[PET-OMAD-S (machine-learned potential)] As3 B1 Ga2 In1 P1 (space group Cm): V/N = 20.8 Å³ per atom
[r2SCAN+D3(BJ)] Al1 Ga1 Hg1 Se2 Te2 (space group C2): V/N = 28.9 Å³ per atom
[DFT-PBEsol] InGa2N3 (space group I-4m2): V/N = 12.6 Å³ per atom
[DFT-PBEsol] Al4 P1 Sb3 (space group R3m): V/N = 26.8 Å³ per atom
[DFT-r2SCAN] K2PbHfTe4 (space group P2/m): V/N = 35.3 Å³ per atom
[DFT-HSE06] Ga2 Ge3 In1 La3 Y3 (space group C2), (001)-plane biaxial strain: +3%: V/N = 27.4 Å³ per atom
[MACE-MPA-0 (machine-learned potential)] NbNi3 (space group Fmmm): V/N = 12.6 Å³ per atom; vs lab value: NbNi3 (Pmmn): volume 12.44 Å³/atom (diffraction)
[SevenNet-l3i5 (machine-learned potential)] Mg1 Te2 Zn1 (space group Pmn21): V/N = 32.1 Å³ per atom